DFT results

Compound, Space group, Case, Method, Remark, Result, experiment
CuGaHg2SSeTe2, P1, -, vdW-DF-cx, doubtful: it includes the strain energy of another functional's geometry, excess enthalpy over a mechanical mixture of Cm CuHg2GaTe3S and Cm CuHg2GaSe3S 0.232 meV per atom, -
Ba3Hf2O9Ti, P-3m1, -, DFT-PBEsol, -, enthalpy of formation -3.4 eV per atom, -
IrSbTe, Pca21, -, BEEF-vdW, -, volume 23 Å³ per atom, -
CdGa2Nb, P4/mmm, -, PET-OMat-S (machine-learned potential), -, enthalpy of formation 0.0 eV per atom, -
Al3AsP2, Cm, -, optPBE-vdW, doubtful: it includes the strain energy of another functional's geometry, enthalpy of formation -0.7 eV per atom, -
Ag2MnPbS4, I-42m, -, DFT-PBEsol, without LO-TO splitting, highest optical phonon frequency at Γ 355 cm^-1, -
B2Ir2RhSc, Cmmm, -, optB86b-vdW, -, density of states within about 0.2 eV of the Fermi energy 0.445 states/eV per atom, -
Al2BPAs2, P3m1, -0.5% biaxial strain in the (0001) plane, DFT-PBEsol, -, volume 19 Å³ per atom, -
SrSnC, P4/nmm, on the lattice of SrSnN, rVV10, -, density of states within about 0.2 eV of the Fermi energy 0.376 states/eV per atom, -
AlPtZr, P63/mmc, -, DFT-PBEsol, without LO-TO splitting, highest optical phonon frequency at Γ 324 cm^-1, -
Cu2LiS4Sb, I-42m, -, HSEsol, -, electron band mass 0.26 mₑ, -
Ge2Mg2O8Sn, C2/m, -, DFT-r2SCAN, -, volume 11 Å³ per atom, -
GaIn4Sb5, I-4, -, PET-OMat-S (machine-learned potential), -, elastic stiffness c44 25.61 GPa; Hill-averaged Poisson ratio 0.289; Vickers hardness predicted by an empirical model 2.807 GPa; polycrystalline longitudinal sound velocity 3.412 km s⁻¹; polycrystalline shear wave velocity 1.860 km s⁻¹; θ_D^el 188.5 K, -
phi-AgIn2, I4/mcm, (110) plane strained biaxially by -4.5%, DFT (LDA), without LO-TO splitting, highest optical phonon frequency at Γ 246 cm^-1, -
Pt3S5Te, Cm, -, r2SCAN+D3(BJ), -, density of states within about 0.2 eV of the Fermi energy 0.073 states/eV per atom, -
Ag2GeS2Te2Zn, Fmm2, -, DFT-HSE06, -, enthalpy of formation -0.3 eV per atom, -
Y2CBr2, R-3m, +1.2% shear strain between [11-20] and [0001], r2SCAN+D3(BJ), -, elastic strain energy 0.101 meV per atom; shear stress τ 0.114 GPa, -
rock-salt lead(II) selenide, -, (110) plane strained biaxially by -1.2%, vdW-DF2, -, elastic strain energy 2.400 meV per atom; mean in-plane normal stress in the tension-positive convention -0.977 GPa, -
CaZnAuAl, Cmc21, -, PET-OMat-S (machine-learned potential), -, arithmetic mean of the Voigt and Reuss shear moduli 26.41 GPa; Young's modulus (Voigt–Reuss–Hill average) 69.68 GPa; Hill-averaged Poisson ratio 0.319; polycrystalline longitudinal sound velocity 3.829 km s⁻¹; polycrystalline shear wave velocity 1.973 km s⁻¹; θ_D^el 241.7 K, -
CaF4Sr, R-3m, -, HSE12, -, calculated bandgap energy 9.6 eV, -
β-molybdenum disilicide, -, (10-10) plane strained biaxially by +2.4%, WC, doubtful: the gap is so narrow that the bands may be crossed or inverted, "calculated direct gap E_g,dir 0.534 eV", -
Au2S4SiZn, Pmn21, -, DFT-HSE06, -, first-shell S bond distance (max.) 2.551 Å, -
YCo3B2, P6/mmm, at 15 GPa, DFT-HSE06, -, lowest optical phonon frequency at Γ (imaginary shown as negative) 183.5 cm^-1, -
AlGaSc2, P4/mmm, -, SG4, -, lowest optical phonon frequency at Γ (imaginary shown as negative) 36.53 cm^-1, -
3R-tungsten disulphide, -, "ε_[11-20] = -0.5%, uniaxial", rev-vdW-DF2, without LO-TO splitting, highest optical phonon frequency at Γ 426 cm^-1, "unstrained WS2 (P63/mmc): highest zone-centre phonon = 438.3 cm⁻¹ (powder, 300 K, infrared reflectance)"
Ge3O16SnZn8, Cm, -, r2SCAN+D3(BJ), -, excess enthalpy over a mechanical mixture of Imma Zn2GeO4 and Imma Zn2SnO4 1.521 meV per atom, -
Pt3S8Zr, P-3m1, -, DFT (LDA), without LO-TO splitting, highest optical phonon frequency at Γ 349 cm^-1, -
AlCW2, P63/mmc, -, TM, -, calculated bandgap energy 0.0 eV, -
Ge5SSe2Te2, R3m, "+2% biaxial strain in the (0001) plane, other dimensions held", TPSS, -, calculated bandgap energy 0.4 eV, -
Br4ClFr2Na3, C2/m, -, DFT-PBEsol, -, average ε_∞ 2.845; n_∞ (orientational average) 1.687, -
Rb4SSe, P4/mmm, -, DFT-HSE06, -, electron band mass 0.34 mₑ, -
CoPS (cobalt phosphosulfide), Pmn21, "uniaxial [100] strain of +2%, laterally clamped", MS-PBEl, -, "calculated direct gap E_g,dir 1.432 eV", -